Within rev-vdW-DF2, GeSi₃C₃Sn (R3m) is found to have a lattice constant a of 3.094 Å, a unit cell dimension c of 41.08 Å, a volumetric mass density of 4.560 g/cc and an avg. NN distance rNN of 2.011 Å. Experiment gives unstrained ZnCO3 (G0_1 type, R-3c) a = 4.64, c = 14.98 Å. Experiment gives unstrained ZnCO3 (smithsonite, R-3c) a density of 4.4 g/cm³. Within r2SCAN meta-GGA, calcite-type zinc carbonate (+0.8% biaxial strain in the (0001) plane) is found to have a lattice constant a of 4.688 Å, a unit cell dimension c of 14.84 Å, a volumetric mass density of 4.423 g/cc, an avg. NN distance rNN of 1.452 Å, a shortest C–neighbor distance in the first coordination shell of 1.286 Å and a longest center-to-vertex distance in the C coordination polyhedron of 1.286 Å. TaMoSe₄ (P-6m2) (-1.2% uniaxial strain along [1-100]) was studied in PBE+D3(BJ), where its lattice constant a equals 3.325 Å, its unit cell dimension c equals 12.68 Å, its volumetric mass density equals 8.047 g/cc, its avg. NN distance rNN equals 2.551 Å, its shortest Se–neighbor distance in the first coordination shell equals 2.531 Å and its longest center-to-vertex distance in the Se coordination polyhedron equals 2.580 Å. Within DFT (PBE), HoY₂Co₉Al₆ (P6/mmm) is found to have a lattice constant a of 8.967 Å and a unit cell dimension c of 3.825 Å. Within DFT (PBEsol), TaSiC2 (P3m1) (at 3 GPa) is found to have a lattice constant a of 3.197 Å, a unit cell dimension c of 16.26 Å, a volumetric mass density of 8.067 g/cc, an avg. NN distance rNN of 1.949 Å, a shortest Si–neighbor distance in the first coordination shell of 1.867 Å and a longest center-to-vertex distance in the Si coordination polyhedron of 1.959 Å. Within DFT (PBEsol), Mg₃Zn₅S₇Se (P3m1) is found to have a lattice constant a of 3.886 Å, a unit cell dimension c of 25.48 Å, a volumetric mass density of 3.505 g/cc, an avg. NN distance rNN of 2.356 Å, a shortest Mg–neighbor distance in the first coordination shell of 2.403 Å and a longest center-to-vertex distance in the Mg coordination polyhedron of 2.452 Å. Ta3NbCr2N6 (Pm) (spins ferromagnetic) was studied in DFT (PBE), where its lattice constant a equals 5.111 Å, its lattice constant b equals 2.858 Å, its unit cell dimension c equals 8.854 Å, its volumetric mass density equals 10.58 g/cc, its avg. NN distance rNN equals 2.059 Å and its conventional unit cell angle β equals 90.00 deg. In experiments on InAs (F-43m) at ambient pressure, the density is 5.66 g/cm³ (300 K). In experiments on InAs (wurtzite, P63mc) at ambient pressure, a = 4.274 Å. wurtzite indium arsenide (at 0.5 GPa) was studied in DFT (PBE), where its lattice constant a equals 4.356 Å, its unit cell dimension c equals 7.157 Å, its volumetric mass density equals 5.359 g/cc, its avg. NN distance rNN equals 2.671 Å and its As-site bond length averaged over the 4 nearest neighbours equals 2.673 Å. Within r2SCAN meta-GGA, GeTiO₃ (Amm2) is found to have a lattice constant a of 3.769 Å, a lattice constant b of 5.537 Å, a unit cell dimension c of 5.831 Å, a volumetric mass density of 4.598 g/cc and an avg. NN distance rNN of 1.846 Å. Within DFT (PBE), HfTiV2O8 (P2) is found to have a lattice constant a of 5.430 Å, a lattice constant b of 5.442 Å, a unit cell dimension c of 5.566 Å, a volumetric mass density of 5.273 g/cc, an avg. NN distance rNN of 1.933 Å and a conventional unit cell angle β of 119.1 deg. When Ta3AlC2 (P63/mmc) is measured, a = 3.09, c = 19.135 Å (293 K, diffraction) and the density is 12.2 g/cm³ (theoretical density from lattice parameters). Within DFT (PBEsol), Ta₃AlC₂ MAX phase is found to have a lattice constant a of 3.077 Å, a unit cell dimension c of 19.16 Å, a volumetric mass density of 12.56 g/cc and an avg. NN distance rNN of 2.293 Å. Within DFT (PBEsol), GeHfO₄ (P2₁/m) (-1.5% uniaxial strain along [100]) is found to have a lattice constant a of 5.955 Å, a lattice constant b of 3.851 Å, a unit cell dimension c of 8.994 Å, a volumetric mass density of 5.077 g/cc, an avg. NN distance rNN of 1.830 Å and a shortest O–neighbor distance in the first coordination shell of 1.732 Å. Measurements on Hf0.5Ti0.5O2 (Pbcn) find a density of 7.21 g/cm³. Within DFT (PBE), ordered Hf₀.₅Ti₀.₅O₂ (P2/c) is found to have a lattice constant a of 4.785 Å, a lattice constant b of 5.621 Å, a unit cell dimension c of 5.082 Å, a volumetric mass density of 7.061 g/cc, an avg. NN distance rNN of 1.941 Å and a conventional unit cell angle β of 92.45 deg. Experiment gives unstrained K2NaAlF6 (cubic elpasolite, Fm-3m) a = 8.122 Å. Experiment gives unstrained K2NaAlF6 (elpasolite, Fm-3m) a density of 3.002 g/cm³ (calculated from X-ray cell). K2NaAlF6 (Fm-3m) (+1.5% biaxial strain in the (111) plane) was studied in DFT (PBE), where its lattice constant a equals 8.314 Å, its volumetric mass density equals 2.800 g/cc, its avg. NN distance rNN equals 2.102 Å, its shortest F–neighbor distance in the first coordination shell equals 1.843 Å, its longest center-to-vertex distance in the F coordination polyhedron equals 1.843 Å and its strain perpendicular to the (111) plane equals -1.002 %. HfTaMoC₃ (C2/c) was studied in DFT (PBE), where its lattice constant a equals 5.514 Å, its lattice constant b equals 9.525 Å, its unit cell dimension c equals 5.501 Å, its volumetric mass density equals 11.99 g/cc, its avg. NN distance rNN equals 2.218 Å and its conventional unit cell angle β equals 109.5 deg. Rb2TlScCl6 (Fm-3m) was studied in DFT (PBEsol), where its lattice constant a equals 10.87 Å, its volumetric mass density equals 3.278 g/cc and its avg. NN distance rNN equals 2.791 Å. Experiment gives unstrained MnTiO3 (LiNbO3 structure (MnTiO3-II), R3c) a density of 4.68 g/cm³. Experiment gives unstrained MnTiO3 (R3c) a = 5.205, c = 13.7 Å. LiNbO3-type manganese titanate (-1.5% biaxial strain in the (0001) plane) was studied in r2SCAN meta-GGA, where its lattice constant a equals 5.097 Å, its unit cell dimension c equals 14.01 Å, its volumetric mass density equals 4.767 g/cc, its avg. NN distance rNN equals 1.906 Å, its shortest Ti–neighbor distance in the first coordination shell equals 1.865 Å and its longest center-to-vertex distance in the Ti coordination polyhedron equals 1.865 Å. As measured, CrSb (P63/mmc) at ambient pressure has a density of 7.11 g/cm³. As measured, CrSb (β hP4, P63/mmc) at ambient pressure has a = 4.14 Å. NiAs-type CrSb (P63/mmc) (at 5 GPa) was studied in DFT-LDA, where its lattice constant a equals 3.838 Å, its unit cell dimension c equals 5.547 Å, its volumetric mass density equals 8.152 g/cc, its avg. NN distance rNN equals 2.614 Å, its shortest Sb–neighbor distance in the first coordination shell equals 2.614 Å and its longest center-to-vertex distance in the Sb coordination polyhedron equals 2.614 Å. Within DFT (PBE), PtPdSi₂ (Pmn2₁) (-1% biaxial strain in the (001) plane) is found to have a lattice constant a of 3.544 Å, a lattice constant b of 5.563 Å, a unit cell dimension c of 6.114 Å, a volumetric mass density of 9.854 g/cc, an avg. NN distance rNN of 2.439 Å and a shortest Si–neighbor distance in the first coordination shell of 2.429 Å. Within PBE+U, Pb₂MnSn₂O₈ (P2₁/m) is found to have a lattice constant a of 7.409 Å, a lattice constant b of 6.374 Å, a unit cell dimension c of 9.060 Å and a conventional unit cell angle β of 108.5 deg. LuZnFeO₄ (R3m) was studied in DFT (PBEsol), where its lattice constant a equals 3.365 Å, its unit cell dimension c equals 25.03 Å, its volumetric mass density equals 7.312 g/cc and its avg. NN distance rNN equals 1.960 Å. Y₄P₂S₃ (P-6m2) was studied in r2SCAN meta-GGA, where its lattice constant a equals 8.204 Å, its unit cell dimension c equals 3.840 Å, its volumetric mass density equals 3.812 g/cc and its avg. NN distance rNN equals 2.725 Å. Ni₄ZnO₅ (Immm) (-1.5% biaxial strain in the (001) plane) was studied in DFT (PBEsol), where its lattice constant a equals 2.889 Å, its lattice constant b equals 4.125 Å, its unit cell dimension c equals 14.89 Å, its volumetric mass density equals 7.117 g/cc, its avg. NN distance rNN equals 2.052 Å and its shortest Ni–neighbor distance in the first coordination shell equals 2.047 Å. Within r2SCAN meta-GGA, ScTaO4 (Cmc21) is found to have a lattice constant a of 3.733 Å, a lattice constant b of 15.64 Å, a unit cell dimension c of 5.219 Å, a volumetric mass density of 6.317 g/cc, an avg. NN distance rNN of 1.957 Å and a shortest Sc–neighbor distance in the first coordination shell of 2.076 Å.